DFT results

compound & symmetry & system & functional & remark & net magnetic moment μ [μB per atom] & expt. \\
\hline
LiMgFeO3 & Imm2 & -0.75% uniaxial strain along [001] & HSE & - & 0.00 & - \\
orthorhombic MnPt2Al & Cmmm & - & GGA-PBEsol & not the ground state & 1.02 & - \\
trigonal Zr2TiVS8 & P-3m1 & at 2 GPa & SCAN & - & 0.08 & - \\
monoclinic FeRhF5 & C2/c & - & PBE+U & - & 0.00 & - \\
tetragonal Fe2NiAl3 & P4/mmm & - & rev-vdW-DF2+SOC & - & 0.14 & - \\
tetragonal SmTi2GaN & P4/mmm & at 3 GPa & GGA-PBEsol & - & 1.25 & - \\
Pd4CoNiIn6 & I4/mmm & - & r2SCAN+rVV10 & - & 0.13 & - \\
trigonal VWMoSe6 & P3m1 & - & GGA-PBEsol & - & 0.00 & - \\
orthorhombic CoNiB & Aem2 & biaxially strained by -1.5% in the (100) plane & GGA-PBEsol & doubtful & 0.21 & - \\
tetragonal CrAl8 & I4/mmm & - & LDA & - & 0.21 & - \\
trigonal Fe3CoPdMn & P3m1 & - & HSE & - & 2.58 & - \\
L12 Fe3Ga & - & - & LDA & - & 1.69 & - \\
orthorhombic WCo5 & Cmmm & - & vdW-DF-cx & - & 0.72 & - \\
K4RuO4 & C2/m & - & r²SCAN & - & 0.22 & - \\
CaEuMg4Cu4 & P-1 & - & GGA-PBEsol & - & 0.71 & - \\
CsMnFeO6 & P-31m & on the lattice of CsMnOsO6 & HSE & doubtful & 0.56 & - \\
tetragonal Co3CuNi4 & P4/mmm & - & PBEsol+SOC & - & 0.90 & - \\
CuFeBr2I2 & P1 & +2% biaxial strain in the (001) plane, other dimensions held & HSE03 & - & 0.00 & - \\
monoclinic Y2Mn2Ga2C & C2/m & - & optB88-vdW & doubtful: the result may owe much to the strain of another method's geometry & 0.50 & - \\
monoclinic Tl2RuCl2Br4 & C2/m & (010)-plane biaxial strain: -2.25%, cell clamped out of plane & SOGGA & - & 0.22 & - \\
cubic K2NaUBr6 & Fm-3m & - & SOGGA & - & 0.30 & - \\
FePd5Sb & P4/mmm & -0.75% uniaxial strain along [110] & HSEsol & - & 0.00 & - \\
monoclinic FeS2I & C2/m & biaxially strained by +3% in the (001) plane & GAM & - & 0.00 & - \\
trigonal Ag2CrS2F & P-3m1 & spin-parallel state & r²SCAN & - & 0.50 & - \\
hexagonal Mn2Sn & P-62m & - & GGA-PBEsol & - & 2.04 & Mn2Sn (P63/mmc): saturation moment per atom = 0.9 μB \\
tetragonal Ru2Co5Ni & I4/mmm & - & LDA & - & 0.59 & - \\
cubic SrMnIn3 & Pm-3m & -1% [001] uniaxial strain & HSE & - & 0.00 & - \\
FeB-type manganese monoboride & - & +1.5% [010] uniaxial strain, lateral dimensions fixed & r²SCAN & - & 1.01 & unstrained MnB (Pnma): saturation moment per atom = 0.9153 μB (polycrystal, 96.2% dense, 5 K, SQUID magnetometry) \\
tetragonal FeRuAg2O8 & I-4 & - & GGA-PBEsol & - & 0.12 & - \\
LuMn2Sn2 & I4/mmm & - & MS0 & not the ground state & 0.00 & - \\
monoclinic LiFeBr2I2 & C2 & biaxially strained by +0.75% in the (001) plane & r²SCAN & - & 0.00 & - \\
tetragonal NaLi2CrO4 & I-42m & at 10 GPa & r²SCAN & - & 0.12 & - \\